crystal  symmetry  case  expt.  functional  volume [Å³/atom]
L1₁-ordered PtCu  -  -  -  PET-MAD-S 1.6 (machine-learned potential)  14
tetragonal HfZrN2  P4/nmm, tetragonal  -  -  PBEsol  12
rhombohedral Ge2STe  R3m, rhombohedral  -  -  LDA  22
Ti2In  I4/mmm  -  -  LDA  17
L10 TiGa  -  -  -  LDA  15
Cs2RbI3  P-3m1  -  -  PBE  49
wurtzite ZnS  -  (0001) in-plane biaxial strain of +1.5%  unstrained ZnS (P63mc): volume 19.81 Å³/atom (diffraction)  Stillinger-Weber (force field)  20
cubic LiAu2Al  Fm-3m, cubic  -  -  PBEsol  15
antifluorite Rb2Se  Fm-3m, cubic  pressurized to 2 GPa  Rb2Se (Fm-3m) at ambient pressure: volume 42.97 Å³/atom (diffraction)  r²SCAN  39
w-BN  P63mc  -1.6% biaxial strain in the (11-20) plane  unstrained BN (F-43m): volume 5.91 Å³/atom (diffraction)  PBEsol  6
hexagonal WP  P-6m2, hexagonal  -  WP (Pnma): volume 14.39 Å³/atom (diffraction)  SevenNet-l3i5 (machine-learned potential)  14
γ-TiAl  -  -  -  PET-OMAD-S (machine-learned potential)  16
Ti  P6/mmm  -1% uniaxial strain along [1-100]  unstrained Ti (P63/mmc): volume 17.66 Å³/atom (diffraction)  PBEsol  16
Sr2NH  R-3m  -1.2% uniaxial strain along [11-20]  -  SevenNet-0+D3(BJ) (machine-learned potential)  19
cubic Nb3W  Fm-3m, cubic  -  -  PBE  17
antifluorite Na2O  -  pressurized to 2.5 GPa  Na2O (Fm-3m) at ambient pressure: volume 14.25 Å³/atom (diffraction)  rev-vdW-DF2  14